C6H12F6O8S4Sr (C2/c): calculated and measured properties

### Volume
| source | value | notes |
|---|---|---|
| r2SCAN+rVV10 | 11.11 Å³/atom | calculated |
| lab | 12.12 Å³/atom | 143 K, diffraction |